C6H10Cl6O2 (P21/c): calculated and measured properties

### Volume
| source | value | notes |
|---|---|---|
| r2SCAN+rVV10 | 12.73 Å³/atom | calculated |
| measured | 13.82 Å³/atom | 200 K, diffraction |